reidite (ZrSiO4), at 5 GPa by HSE => calculated VBM–CBM gap 6.0 eV [measured: ZrSiO4 (I41/amd) at ambient pressure: band gap 7.1 eV (estimate from synchrotron-excited luminescence spectra)]
Co2AgAl (P3m1), uniaxial strain ∥ [1-100]: -1% by AM05 => calculated VBM–CBM gap 0.0 eV
Ti3RhAl3Sn2 (P-62m), fixed Sc3RhAl3Sn2 cell by HSE => calculated VBM–CBM gap 0.0 eV
GaSc2In2N5 (C2/m) by r²SCAN => calculated VBM–CBM gap 1.9 eV
Ba3STe2 (P-3m1) by HSE => calculated VBM–CBM gap 2.3 eV
CsSrH2F (P4/mmm), at 1.5 GPa by LDA => calculated VBM–CBM gap 2.1 eV
LaNbO4 (I4_1/amd) by HSE => calculated VBM–CBM gap 5.8 eV [measured: LaNbO4 (C2/c): optical gap 4.35 eV (from a fit that allows for excitons, at an unstated temperature, by diffuse reflectance, on a powder)]
Ba2HfTaO6 (P4/mmm) by HSE => calculated VBM–CBM gap 0.0 eV
RbMgBi (P4/nmm), (110)-plane biaxial strain: -0.75% by TPSS => calculated VBM–CBM gap 0.5 eV
Mg3ZnO4 (P-6m2), +3% uniaxial strain along [11-20], other dimensions held by r2SCANh => calculated VBM–CBM gap 3.7 eV
wurtzite InP (P63mc), -2.4% biaxial strain in the (11-20) plane by DSH => calculated VBM–CBM gap 1.6 eV [measured: InP (P63mc): band gap 1.42 eV (nanostructure, 300 K, photoluminescence)]
In2GaTeSe2 (P3m1), uniaxial strain ∥ [11-20]: +1.6% by LDA (remark: doubtful: the k-points may have missed a band edge, or a crossing of bands) => calculated VBM–CBM gap 0.2 eV
CSi3 (P2/m) by TASK => calculated VBM–CBM gap 0.0 eV
PbZn3S2Te2 (R3m) by r2SCAN+SOC => calculated VBM–CBM gap 0.0 eV
AgCdInSe3 (Cm) by GGA-PBEsol => calculated VBM–CBM gap 0.0 eV
LaSbO4 (I41/a) by HSE => calculated VBM–CBM gap 4.7 eV
ordered Sn0.5Si2Ge1.5C (Imm2) by HSE => calculated VBM–CBM gap 0.0 eV
CsAgHfF6 (P312), +6.75% shear strain between [1-100] and [11-20] by rSCAN => calculated VBM–CBM gap 3.9 eV
ordered Zr0.5Ti0.5C (P4/mmm) by r²SCAN => calculated VBM–CBM gap 0.0 eV
ordered Hf0.5Ti0.5TaGe (I4mm) by PBEsol+DMFT => calculated VBM–CBM gap 0.0 eV
β-Ge3N4 (P63/m) by revTPSS => calculated VBM–CBM gap 2.3 eV
Al5NAs3Sb (Cm) by HSE => calculated VBM–CBM gap 0.0 eV
Ga3Al3P2Bi4 (P3m1) by HSE => calculated VBM–CBM gap 0.0 eV
Li2SiTeO6 (R3) by DD-RSH-CAM+SOC => calculated VBM–CBM gap 7.8 eV